{"compound": "C15 Fe₂Lu", "experiment": "ordered moment 1.7 μB (C15 cubic Laves, for Fe, neutron diffraction)", "method": "optB86b-vdW", "site-resolved spin magnetic moment of Lu [μ_B]": 0.23, "site-resolved spin magnetic moment of Fe [μ_B]": 1.71}
{"compound": "β-KBH₄", "experiment": "a = 4.684, c = 6.571 Å (diffraction)", "method": "PBE0", "cell length a [Å]": 4.725, "lattice parameter c [Å]": 6.613}
{"compound": "green phase CuTm₂BaO₅", "method": "PBE", "remark": "4f moments left out", "site-resolved spin magnetic moment of Cu [μ_B]": 0.54}
{"compound": "Sc5Si3", "space_group": "P63/mcm", "method": "revTPSS", "volume [Å³ per atom]": 19.3}
{"compound": "tetragonal LaOCl", "method": "revTPSS", "calculated min. direct gap [eV]": 4.14}
{"compound": "Ca₁₀Ge₁₆B₆O₅₁", "space_group": "Pba2, no. 32", "method": "PBE0", "heat of formation [eV atom⁻¹]": -2.32}
{"compound": "cubic pyrochlore AgSbO₃", "system": "on the r2SCAN structure", "experiment": "band gap 2.3 eV (powder, spectroscopic ellipsometry)", "method": "PBE0", "calculated min. direct gap [eV]": 2.84}
{"compound": "rock-salt KBr", "space_group": "Fm-3m", "experiment": "shear modulus 7.2 GPa (rocksalt), Young's modulus 26.9 GPa (cubic, single crystal), Poisson's ratio 0.282 (isotropic average of measured elastic constants), C11 34.6 GPa (rock-salt, single crystal, 293 K), C12 5.8 GPa (adiabatic)", "method": "optB88-vdW", "G_iso [GPa]": 8.88, "Young's modulus of a randomly oriented polycrystal [GPa]": 22.7, "ν_iso": 0.278, "elastic stiffness c11 [GPa]": 43.3, "elastic stiffness c12 [GPa]": 4.0, "elastic stiffness c13 [GPa]": 4.0}